h-InYO3 was studied in DD-r2SCANH with spin-orbit coupling, where its computed electronic band gap equals 4.55 eV. Experimentally, InYO3 (P63cm) has a band gap of 3.8 eV (powder, diffuse reflectance edge). GaHfCu2 in P6_3/mmc was studied in GGA-PBEsol, where its computed electronic band gap equals 0.00 eV. Within HSE, ordered Hf0.75Ti0.25O2 in I-42m is found to have a computed electronic band gap of 5.16 eV. Within HSE, Ag3PTe4 in Pmn2_1 is found to have a computed electronic band gap of 0.64 eV. Within DD-r2SCANH with spin-orbit coupling, BeTe in F-43m is found to have a computed electronic band gap of 2.75 eV. In experiments on BeTe (F-43m), the band gap is 2.8 eV (indirect). GeS2O8 in C2/c was studied in DD-RSH-CAM with spin-orbit coupling, where its computed electronic band gap equals 9.22 eV. orthorhombic YLaO3 in Pnma was studied in HSE, where its computed electronic band gap equals 6.32 eV. MnErSi in Pnma was studied in r²SCAN (remark: 4f levels left out), where its computed electronic band gap equals 0.00 eV. Within HSE, ordered CuAlTe1.5Se0.5 in C2 is found to have a computed electronic band gap of 2.04 eV. ordered Cd0.2Zn0.8Te in P3m1 was studied in HSE, where its computed electronic band gap equals 1.86 eV. Within r²SCAN, Nb3GaO9 in Pc (no spin) is found to have a computed electronic band gap of 3.21 eV. Within DD-RSH-CAM with spin-orbit coupling, GaScO3 in R-3 is found to have a computed electronic band gap of 7.54 eV. CdRb2O2 in Pbcn was studied in DD-r2SCANH with spin-orbit coupling, where its computed electronic band gap equals 3.97 eV. CaLi2SiS4 in I-42m was studied in an optimally tuned hybrid, where its computed electronic band gap equals 4.61 eV. Within HSE, MoTeSe in Cm is found to have a computed electronic band gap of 1.29 eV. Cd2BaO3 in Immm was studied in HSE, where its computed electronic band gap equals 1.56 eV.